We ran r2SCAN on monoclinic FeAg$_{2}$GeSe$_{4}$ (Pc) and found that its E$_{form}$ is -0.3 eV per atom. Experimentally, FeAg2GeSe4 (phase not stated) has a formation enthalpy of -221.1 kJ/mol (298 K, second of two phase regions, EMF of galvanic cells).
We ran r2SCAN on cubic Mg-Pd-Pt-Ag compound MgPdPtAg (F-43m) and found that its elastic shear modulus is 29 GPa and its E is 82 GPa.
When triclinic Se$_{2}$S$_{14}$I$_{2}$ (P-1) is calculated with r2SCAN+D4, the calculated band gap E$_{g}$ is 2.2 eV.
When tetragonal ordered W$_{2}$Ge$_{0.5}$Si$_{0.5}$ (I422) is calculated with r2SCAN, the elastic shear modulus is 114 GPa and the E is 301 GPa.
When orthorhombic niobium nickel boride Nb$_{4}$NiB$_{5}$ (Cmcm) is calculated with PBE, the atomic volume is 11 Å³/atom.
When rhombohedral palladium chromium oxide PdCrO$_{2}$ (R-3m) is calculated with r2SCAN, the crystallographic density D$_{x}$ is 7.08 g/cm^3, the ΔE vs. competing phases is -24 meV/atom, the cohesive energy is 5.01 eV per atom and the electronic density of states at the Fermi level N(E$_{F}$) is 0.13 per eV per atom.
We ran r2SCAN+rVV10 on hexagonal lithium nickel scandium sulfide LiNiScS$_{3}$ (P6$_{3}$22) and found that its net spin moment is 0.0 μ_B/atom.
We ran PBE on ε-InAu$_{3}$ (ISPIN = 1) and found that its atomic volume is 19 Å³/atom. Experiment gives InAu3 (Pmmn) a volume of 17.98 Å³/atom (diffraction).
We ran r2SCAN on tetragonal NiV$_{2}$B$_{2}$H (P4/mbm) and found that its E$_{form}$ is -0.5 eV per atom.
We ran r2SCAN on tetragonal nickel beryllium boride NiBe$_{5}$B (P4/mmm) and found that its atomic volume is 8 Å³/atom.
We ran r2SCAN+D4 on monoclinic P$_{4}$O$_{7}$ (Cc) and found that its crystallographic density D$_{x}$ is 2.45 g/cm^3 and its ΔE vs. competing phases is 131 meV/atom.
We ran r2SCAN on ZrCu2 (P6/mmm) and found that its E$_{form}$ is -0.2 eV per atom.
When TiO$_{2}$(B) (C2/m) is calculated with HSE06, the calculated band gap E$_{g}$ is 4.4 eV. In the lab, it shows a band gap of 3.0 eV (TiO2 (B), n-type).
We ran r2SCAN with independent particles and HSE06's gap on BaS2O7 (P-1) (gap: HSE06, wavelength: 589, thickness: 500) and found that its polarization anisotropy of the absorption onset is 0.21 eV, its linear absorption coefficient at a wavelength of 589 nm is 0.00 per μm, its high-frequency dielectric constant ε$_{∞}$ in the independent-particle approximation is 2.29 and its Abbe's number is 72.8.
We ran r2SCAN on tetragonal Zr-Ti-Tl compound Zr$_{2}$TiTl (P4/mmm) and found that its maximum local magnetic moment is 1.62 μB, its μ$_{0M}$ is 0.00 T, its magnitude of the spin polarization at the Fermi level is 0.0 % and its min(E$_{non}$-FM) − E$_{FM}$ is -93 meV per magnetic atom.
When orthorhombic ZnSiAsP (I2$_{1}$2$_{1}$2$_{1}$) is calculated with r2SCANh, the atomic volume is 20 Å³/atom.
We ran r2SCAN on rhombohedral BaCoC$_{2}$O$_{6}$ (R-3) and found that its net spin moment is 0.0 μ_B/atom.
We ran r2SCAN on tetragonal TaO$_{5}$P and found that its atomic volume is 12 Å³/atom. As measured, TaO5P (P21/c) has a volume of 14.08 Å³/atom (diffraction).
We ran r2SCAN+rVV10 on trigonal thallium magnesium nickel chloride Tl$_{2}$MgNiCl$_{6}$ (P-3m1) and found that its maximum local magnetic moment is 1.55 μB, its μ$_{0M}$ is 0.00 T and its min(E$_{non}$-FM) − E$_{FM}$ is -108 meV per magnetic atom.
When trigonal potassium manganese ruthenium bromide KMnRuBr$_{6}$ (P312) is calculated with r2SCAN+U+rVV10, the crystallographic density D$_{x}$ is 4.06 g/cm^3 and the ΔE vs. competing phases is 52 meV/atom.
We ran r2SCAN on tetragonal ordered Mg$_{0.25}$Zn$_{0.75}$Se (P-4m2) and found that its net spin moment is 0.0 μ_B/atom.
When Tl2Ca2SnS4 (P-3m1) is calculated with r2SCAN+rVV10, the atomic volume is 26 Å³/atom.
When tetragonal potassium copper chloride KCu$_{4}$Cl$_{5}$ (I-4) is calculated with r2SCAN, the crystallographic density D$_{x}$ is 3.49 g/cm^3 and the cohesive energy is 3.17 eV per atom.
When AcBe2SeBr5 (P-421m) is calculated with r2SCAN+rVV10, the E$_{form}$ is -1.6 eV per atom.